compound & space group & system & functional & remark & computed VBM–CBM gap [eV] & experimental value \\
\hline
orthorhombic Ga₃Al₂P₄Sb & Imm2 & biaxial ε∥ = +1.5%, (001) plane & HSE06 & - & 1.53 & - \\
Y2SeO6 & I-42m & -1% biaxial strain in the (110) plane & HSE06 & - & 5.50 & - \\
hexagonal Ga₄Se₃S & P6₃mc & uniaxial strain ε = +2.4% along [11̄00] & HSE06+D3(BJ) & - & 1.74 & - \\
CdZn6Se7 & R3m & - & GW (G0W0@r2SCAN) & - & 2.04 & - \\
cubic HgSe₂ & Fm3̄m & in the unit cell of ZnSe₂ & GGA-PBEsol & - & 0.00 & - \\
Cd3Zn2Te5 & Cm & +1.6% biaxial strain in the (100) plane & HSE06 & doubtful: the k-mesh, or the interpolation on it, may be too coarse & 1.58 & Zn0.40Cd0.60Te (alloy, F-43m): band gap 1.84 eV (film, 4.5 K, exciton photoluminescence plus binding energy) \\
rhombohedral Cu₃Se₂ & R32 & biaxial ε∥ = +3.6%, (0001) plane & HSE12s & - & 0.00 & - \\
TiVCu & Cmmm & - & HSE06 & - & 0.00 & - \\
tetragonal Mo₄Re & I4/m & - & rSCAN & - & 0.00 & - \\
orthorhombic V₄Pd & Fmmm & at p = 12 GPa & HSE06 & - & 0.00 & - \\
TiZrSnS6 & R3 & on the lattice of TiVSnS6 & r²SCAN & - & 0.54 & - \\
trigonal Cd₂Be₄Se₃Te₃ & P3m1 & biaxial ε∥ = +0.8%, (0001) plane & CAM-B3LYP & - & 4.00 & - \\
monoclinic Ti₂SnPtS₈ & P2/m & biaxially strained by +1% in the (001) plane, cell otherwise fixed & HSE06+D3(BJ) & - & 0.50 & - \\
tetragonal Hf₄Pt₄TlInSb₂ & I4̄ & - & LDA & - & 0.82 & - \\
monoclinic TaNb₂Mo₃ & P2/m & biaxial ε∥ = -1%, (001) plane & r²SCAN & - & 0.00 & - \\
tetragonal Cd₄SSe₂Te & P4̄m2 & uniaxial strain ε = -1% along [001] & PBE0-1/3 & - & 2.62 & - \\
monoclinic AgCu₂AsSO₃ & Cm & - & r2SCAN0 & - & 2.11 & - \\
chlorothiazide form I (C₇H₆ClN₃O₄S₂) & - & biaxial ε∥ = +0.5%, (001) plane & DD-r2SCANH & - & 6.21 & - \\
hexagonal Cs₆AgAuS₂ & P6̄m2 & - & HSE06 & - & 2.25 & - \\
rhombohedral HfSnPtSe₆ & R3 & at p = 4 GPa & TM & - & 0.38 & - \\
trigonal HfZrTiSe₆ & P312 & biaxially strained by +1.5% in the (0001) plane, cell otherwise fixed & HSE06+D3 & - & 0.91 & - \\
tetragonal TiCu₂Pt & P4/mmm & - & r2SCAN-L & - & 0.00 & - \\
trigonal TiCuAgF₈ & P3m1 & at p = 16 GPa & HSEsol & - & 0.00 & - \\
Co3RuAl2 & Cm & on the lattice of Co3NiAl2 & HISS & doubtful: the cell isn't fully relaxed & 0.00 & - \\
orthorhombic FeRuGa & Amm2 & - & optPBE-vdW & - & 0.00 & - \\
cubic Ta₃Os & Pm3̄n & uniaxial strain ε = -1.5% along [110] & HSE06 & - & 0.00 & - \\
monoclinic MgZn₃Hg₂Te₆ & C2 & - & HSE06 & - & 1.48 & - \\
orthorhombic SiI₃At & Pmn2₁ & at p = 4 GPa & DSH & - & 2.70 & - \\
hexagonal Cr₄AlN₃ & P6₃/mmc & - & AM05 & - & 0.00 & - \\
In2Ge2O7 & Fd-3m & -1.5% biaxial strain in the (111) plane & GGA-PBEsol & - & 1.45 & unstrained In2Ge2O7 (C2/m): band gap 4.43 eV \\
trigonal Ba₃MgRh₂O₈ & P3̄m1 & - & PBEsol+DMFT & - & 0.00 & - \\
tetragonal YbFCl & P4/nmm & at p = 6 GPa & HSE06 & doubtful: two programs disagree under PBEsol; 4f levels left out & 7.13 & - \\